1. Te₂MoO₉ (No. 164): PET-OMAD-S (machine-learned potential) volume 14.4 Å³ per atom
2. WGe₂ (No. 139): DFT-PBE (remark: without LO-TO splitting) maximum zone-center phonon frequency (no LO-TO splitting) 263 1/cm
3. Rb4Fe3ZnF12 (R-3m): DFT-r2SCAN magnetic moment per atom 0.60 Bohr magnetons per atom
4. CdBr2 (R-3m), on the lattice of CdCl2: PBE+D3(BJ) total (electronic + ionic) dielectric constant 8.0 [experimental value: unstrained CdBr2 (C19, R-3m): static permittivity = 8.6]
5. half-Heusler ZrCoSb: PET-OMat-S (machine-learned potential) lowest optical phonon frequency at Γ (imaginary shown as negative) 198.8 1/cm
6. AuLuSSe (R3m): SevenNet-l3i5 (machine-learned potential) bulk modulus K 27 GPa
7. ordered Ta₀.₅Nb₁.₅Mo (No. 164): DFT-PBEsol volume 16.6 Å³ per atom
8. ordered BaZr₀.₅Ti₀.₅O₃ (No. 123): DFT-PBEsol volume 13.6 Å³ per atom
9. wurtzite MgS (P63mc): DFT (LDA) volume 22.4 Å³ per atom [experimental value: MgS (Fm-3m): volume = 17.61 Å³/atom (diffraction)]
10. Ba₂ZrSnO₆ (No. 123): DFT-PBEsol average electron effective mass 0.40 m_e
11. C15 HfZn₂: DFT-PBEsol ΔEf -0.24 eV atom⁻¹
12. karrooite (MgTi₂O₅) (No. 63): rigid-ion Morse (force field) volume 11.7 Å³ per atom [experimental value: volume = 11.37 Å³/atom (diffraction)]